| Formula | Space group | System | Functional | Remark | Result | experimental value |
|---|---|---|---|---|---|---|
| hexagonal Se3TeTi2 | P-6m2 | +2.4% [0001] uniaxial strain, lateral dimensions fixed | LDA | - | density of states within about 0.4 eV of the Fermi level 0.673 states/eV per atom | - |
| orthorhombic CSe2 (carbon diselenide) | Pbcn | - | DD-r2SCANH+SOC | - | calculated smallest direct gap 4.257 eV | - |
| monoclinic Co3Ni2Pt | P2/m | - | r2SCAN+rVV10 | - | formation energy -0.03 eV/atom | - |
| Hf2SnSSe5 | P3m1 | -1% biaxial strain in the (0001) plane | HSE06+D3 | - | volume 25.1 Å³/atom | - |
| orthorhombic O8RuSi3 | Immm | - | SevenNet-l3i5 (machine-learned potential) | - | bulk modulus 299 GPa | - |
| TiO | P-62m | - | PBEsol+DMFT | - | largest lasting moment of a d shell in the paramagnet 0.045 μB; largest instantaneous moment of a d shell 1.475 μB; mass enhancement of the quasiparticles 1.219 | - |
| monoclinic MgSe4W | P2/c | - | r2SCAN | - | volume 23.7 Å³/atom | - |
| monoclinic C38H22 | P21/c | at 2 GPa | HSE06+D3 | - | longest distance from C to its first shell of neighbours 1.424 Å; change in volume -12.19 % | - |
| C40 chromium disilicide | - | -1% uniaxial deformation along [0001] | SevenNet-l3i5 (machine-learned potential) | - | volume 11.9 Å³/atom | unstrained CrSi2 (P6422): volume = 12.02 Å³/atom (diffraction) |
| SnZnGe2O6 | R3 | - | N12-SX | - | reflectance at 589 nm 10.24 %; refractive index at 589 nm 1.941; extinction coefficient at 589 nm 0.000; refractive index at 193 nm 1.986; extinction coefficient at 193 nm 0.570 | - |
| monoclinic FeMnNiPd | P2/m | - | PBEsol+SOC | not the ground state | net magnetic moment 1.81 μB/atom | - |
| monoclinic Mo4SSe3Te4 | Cm | at 8 GPa | r2SCAN+rVV10 | - | longest distance from S to its first shell of neighbours 2.409 Å; change in volume -11.87 % | - |